First-principles data

We ran BEEF-vdW on FeSb2F8 in C2/m and found that its calculated band gap is 0.40 eV. When a Pt-for-Pd substitution (next to 4 Hf and 8 Pd) in HfMnPd6 in P4/mmm (1 in every 24 substituted) is calculated with r²SCAN, the lattice constant a is 3.953 Å, the lattice constant c is 7.873 Å, the mean distance from the doped site to its 12 nearest neighbours is 2.799 Å and the change in volume per atom is 0.068 %. When a (10-10)-oriented surface of Sr2Ni3 in P-3m1 (3.5 Å thin film) is calculated with HSE06 (remark: doubtful: it includes the strain energy of another functional's geometry), the surface energy is 0.78 J/m2. In the lab, ScVO4 (I41/amd) shows an optical gap of 3.49 eV (77 K, lowest band of the luminescence excitation spectrum). When scandium vanadate in C2/c is calculated with DD-RSH-CAM, the calculated widest gap near the Fermi level is 4.864 eV and the calculated gap between filled and empty levels is 4.864 eV. We ran r²SCAN on Mg3ZnSi4N8 in C2 and found that its mean electron effective mass is 0.40 m_e. When Sc2S3 (Fddd) is measured, the optical gap is 2.53 eV (at an unstated temperature, by diffuse reflectance, on a powder). We ran HSE06 on a (001)-oriented surface of scandium(III) sulfide in Fddd (10.9 Å thin film) and found that its calculated smallest direct gap is 2.598 eV. We ran r²SCAN on a (110)-oriented surface of ScNi in Pm-3m (17.7 Å thin film) and found that its mean distance to the nearest neighbour is 2.652 Å, its distance between the film's outermost nuclei is 15.67 Å and its shortest distance between two atoms is 2.529 Å. When a (11-20)-oriented surface of BaCaIrGa in R3m (8.6 Å thin film) is calculated with LDA, the work function is 2.26 eV. When SrAu2SnSe4 in I222 is calculated with HSE06, the calculated band gap is 1.05 eV. When the (100) surface of BaAuSn in Imm2 (7.4 Å film) is calculated with PET-OMat-S (machine-learned potential), the surface energy is 0.52 J/m2. We ran r²SCAN on Ru4Rh3Co5 in P3m1 and found that its density of states within about 0.4 eV of the Fermi level is 1.044 states/eV per atom, its spin polarisation near the Fermi level is -9.26 % and its largest spin moment on one atom is 2.083 μB. We ran LDA+U on a (100)-oriented surface of CoI2O6 in P21 (10.8 Å thin film) and found that its electron affinity is 4.14 eV. When InGa5Al2Sb8 in P1 is calculated with HSE12, the calculated widest gap near the Fermi level is 0.835 eV and the calculated gap between filled and empty levels is 0.835 eV. Measurements on Zn2SiO4 (willemite, R-3) find a formation enthalpy of -1644 kJ/mol (298 K). When wadsleyite-type zinc silicate is calculated with SevenNet-l3i5+D3(BJ) (machine-learned potential), the formation energy is -1.99 eV/atom. We ran optPBE-vdW on a Cu-for-Ir substitution in Ti4IrAu in P4/mmm (1 in every 4 substituted) and found that its substitution energy is 1.70 eV. When a (001)-oriented surface of B1 indium monoselenide (14.5 Å thin film) is calculated with GGA-PBEsol, the surface energy is 0.27 J/m2.